Simulation summary

crystal  space group  functional  volume [Å³/atom]  experimental value
trigonal W$_{3}$Te$_{4}$S$_{2}$  No. 156  r2SCAN+rVV10  24  -
tetragonal Pd$_{5}$Cu$_{2}$Sb  No. 139  r²SCAN  15  -
Rb2AgPuBr6  P21/c  r2SCAN+U  35  -
NaVOF4·H2O  Pna21  r²SCAN  11  volume = 11.33 Å³/atom (100 K, diffraction)
LiMg3(PO4)(P2O7)  Pnma  r²SCAN  11  volume = 11.06 Å³/atom (298 K, diffraction)
RhIrAl2  P4/mmm  r²SCAN  13  -
Cs2Ca(CO3)2  R-3m  r²SCAN  16  -
LaY2Mg3Ir2Pt  Amm2  r²SCAN  21  -
monoclinic Cu$_{3}$NiCl$_{8}$  No. 12  r2SCAN+U+rVV10  20  -
ScInGeBr6  P312  r2SCAN+rVV10  33  -
tetragonal Mg$_{2}$Rh$_{5}$AuB$_{2}$  No. 127  r²SCAN  13  -
rhombohedral Yb$_{6}$TeO$_{12}$  No. 148  r²SCAN  13  -
Ag2SeF6  P42/mnm  r²SCAN  16  -
trigonal Ag$_{7}$Au$_{3}$Ga  No. 156  r²SCAN  18  -
PtSiBi  C2/m  r²SCAN  21  -
orthorhombic Ti$_{3}$NbRh$_{4}$  No. 51  r²SCAN  15  -
orthorhombic Gd$_{3}$UO$_{4}$Br$_{4}$  No. 38  r2SCAN+rVV10  20  -
trigonal Ra$_{3}$MgTaNbO$_{9}$  No. 156  r²SCAN  14  -
orthorhombic Ba$_{3}$Sr$_{3}$Zn$_{4}$  No. 38  r²SCAN  38  -
rhombohedral NaBi$_{2}$ScO$_{6}$  No. 146  r²SCAN  14  -
triclinic CsYSe$_{3}$O$_{8}$  No. 2  r²SCAN  17  -
Mg8Au2In3  Cmmm  r²SCAN  23  -
monoclinic La$_{4}$BiSbS$_{2}$  No. 10  r2SCAN+rVV10  30  -
C16H19CrS2  P-1  r2SCAN+rVV10  9  -
monoclinic CaMn$_{3}$O$_{5}$  No. 11  r2SCAN+U  11  -
orthorhombic SrGeO$_{2}$S  No. 63  r²SCAN  18  -
monoclinic PbCuOsO$_{5}$  No. 15  r²SCAN  13  -
orthorhombic Pd$_{4}$SnSi  No. 62  r²SCAN  16  -
monoclinic Ga$_{2}$TeS$_{2}$  No. 9  r2SCAN+rVV10  25  -
NiCr2Te6  P-31m  r2SCAN+rVV10  25  -
tetragonal Y$_{2}$Ir$_{4}$SnGe$_{3}$  No. 115  r²SCAN  18  -
orthorhombic YMnNi$_{4}$  No. 65  r²SCAN  14  -